Formula  Symmetry  Method  Result  experiment
Hf4NiAl  I422  MACE-MPA-0 (machine-learned potential)  shear modulus (Hill average) 33.36 GPa; Young's modulus (Hill average) 92.23 GPa; elastic constant C11 166.3 GPa; elastic constant C12 119.7 GPa; elastic constant C13 105.1 GPa; elastic constant C33 182.6 GPa  -
CuHg₂AlSe₃S  No. 8  DFT (PBEsol)  shear modulus (Hill average) 20.24 GPa; Young's modulus (Hill average) 54.84 GPa; highest zone-centre vibration of the computed cell 386.1 cm⁻¹; energy of mixing from CuHg2AlS4 and CuHg2AlSe4 in the I-42m structure 2.313 meV/atom; Poisson's ratio (Hill average) 0.355; longitudinal speed of sound in a polycrystal 3.691 km/s  -
CsBeAs  No. 12  DFT (PBEsol)  shear modulus (Hill average) 13.36 GPa; Young's modulus (Hill average) 34.09 GPa; Poisson's ratio (Hill average) 0.276; longitudinal speed of sound in a polycrystal 3.169 km/s; transverse speed of sound in a polycrystal 1.764 km/s  -
Al6AsSb5  P3m1  PET-OMAD-S (machine-learned potential)  shear modulus (Hill average) 30.00 GPa; Young's modulus (Hill average) 75.73 GPa; elastic constant C11 97.94 GPa; elastic constant C12 32.20 GPa; elastic constant C13 28.22 GPa; elastic constant C33 104.5 GPa  -
Y₂AlGaO₆  No. 14  MACE-MPA-0+D3(BJ) (machine-learned potential)  shear modulus (Hill average) 100.1 GPa; Young's modulus (Hill average) 256.0 GPa; highest zone-centre vibration of the computed cell 691.5 cm⁻¹; energy of mixing from YGaO3 and YAlO3 in the Pnma structure 3.712 meV/atom; Poisson's ratio (Hill average) 0.278; longitudinal speed of sound in a polycrystal 7.540 km/s  -
PbSn₂ZnS₄  No. 8  PET-MAD-S 1.6 (machine-learned potential)  shear modulus (Hill average) 14.31 GPa; Young's modulus (Hill average) 36.08 GPa; Poisson's ratio (Hill average) 0.261; longitudinal speed of sound in a polycrystal 2.928 km/s; transverse speed of sound in a polycrystal 1.665 km/s; elastic Debye temperature 186.8 K  -
ZrAuGa  No. 186  PET-OMat-S (machine-learned potential)  shear modulus (Hill average) 57.38 GPa; Young's modulus (Hill average) 148.1 GPa; energy relative to the F-43m structure -54.97 meV/atom; Poisson's ratio (Hill average) 0.290; longitudinal speed of sound in a polycrystal 4.301 km/s; transverse speed of sound in a polycrystal 2.339 km/s  -
Na₂CaGeCl₆  No. 146  vdW-DF-C09  shear modulus (Hill average) 8.50 GPa; Young's modulus (Hill average) 23.56 GPa; elastic constant C11 48.44 GPa; elastic constant C12 31.26 GPa; elastic constant C13 29.05 GPa  -
NaCaP  No. 216  PET-OMat-S (machine-learned potential)  shear modulus (Hill average) 23.88 GPa; Young's modulus (Hill average) 58.97 GPa; elastic constant C11 75.79 GPa; elastic constant C12 17.64 GPa; elastic constant C44 20.94 GPa; Poisson's ratio (Hill average) 0.234  -
SrAuIn₂Ge  No. 107  SevenNet-l3i5 (machine-learned potential)  shear modulus (Hill average) 8.27 GPa; Young's modulus (Hill average) 23.52 GPa; elastic constant C11 59.78 GPa; elastic constant C12 40.12 GPa; elastic constant C13 46.85 GPa; elastic constant C33 77.60 GPa  -
CrSi2  Fddd  AM05  shear modulus (Hill average) 156.9 GPa; Young's modulus (Hill average) 380.0 GPa; Poisson's ratio (Hill average) 0.210; longitudinal speed of sound in a polycrystal 9.082 km/s; transverse speed of sound in a polycrystal 5.500 km/s; elastic Debye temperature 800.9 K  CrSi2 (P6222): shear modulus 153.3 GPa (single crystal), Young's modulus 347 GPa, Poisson's ratio 0.18, Debye temperature 793 K (single crystal, from elastic constants, from the single-crystal elastic constants of Nakamura)
CaLiIn5  P4/mmm  PET-MAD-S 1.6 (machine-learned potential)  shear modulus (Hill average) 18.50 GPa; Young's modulus (Hill average) 47.35 GPa; elastic constant C11 60.80 GPa; elastic constant C12 12.82 GPa; elastic constant C13 29.64 GPa; elastic constant C33 59.63 GPa  -